Heusler FeCo2Ge [Fm-3m], +2% biaxial strain in the (001) plane by CHGNet 0.3.0 (machine-learned potential) => V/N 11.7 Å³ per atom
Bi$_{2}$Te$_{3}$O$_{10}$ [C2/c], -0.75% biaxial strain in the (001) plane by r2SCAN => V/N 16.1 Å³ per atom
Li10SnP2S12 [P42mc] by r2SCAN => V/N 19.8 Å³ per atom
Hg$_{3}$ZnSe$_{4}$ [Amm2] by MACE-MPA-0 (machine-learned potential) => V/N 29.0 Å³ per atom
Nb$_{6}$MoRu [Pmmm] by r2SCAN => V/N 17.0 Å³ per atom
calcium silicon nitride [I-42d] by PBEsol+D3(BJ) => V/N 11.6 Å³ per atom; vs experimental value: CaSiN2 (Pbca): volume = 12.11 Å³/atom (150 K, diffraction)
MgZr$_{2}$ScRu$_{2}$ [I4/mmm] by r2SCAN => V/N 19.0 Å³ per atom
cubic perovskite BaVO$_{3}$ by MACE-MPA-0 (machine-learned potential) => V/N 12.9 Å³ per atom